Ba2AlTaO6 (Fm-3m) by PBE (remark: without LO-TO splitting) → top zone-centre optical mode 743 cm^-1
SrTiO3 (R3m) by PBE (remark: without LO-TO splitting) → top zone-centre optical mode 546 cm^-1 [experiment: SrTiO3 (cubic perovskite, Pm-3m): highest zone-centre phonon = 546 cm⁻¹ (earlier experimental reports)]
Se (P3_121) by PBE+D3 (remark: without LO-TO splitting) → top zone-centre optical mode 207 cm^-1 [experiment: highest zone-centre phonon = 237 cm⁻¹ (trigonal, A1 Raman)]
SnTeO4 (Cmmm) by MACE-MPA-0+D3(BJ) (machine-learned potential) (remark: without LO-TO splitting) → top zone-centre optical mode 606 cm^-1
HgZnSe2 (P3m1), +2% uniaxial strain along [0001] by SevenNet-l3i5 (machine-learned potential) (remark: without LO-TO splitting) → top zone-centre optical mode 179 cm^-1
vacancy-ordered double perovskite Cs2PbCl6 (Fm-3m) by PBE (remark: without LO-TO splitting) → top zone-centre optical mode 249 cm^-1
zinc-blende GaN (F-43m), biaxially strained by +1.2% in the (110) plane by Tersoff (force field) (remark: without LO-TO splitting) → top zone-centre optical mode 774 cm^-1 [experiment: unstrained GaN (F-43m): highest zone-centre phonon = 552 cm⁻¹]
CaHgOS (P63mc) by PBEsol (remark: without LO-TO splitting) → top zone-centre optical mode 512 cm^-1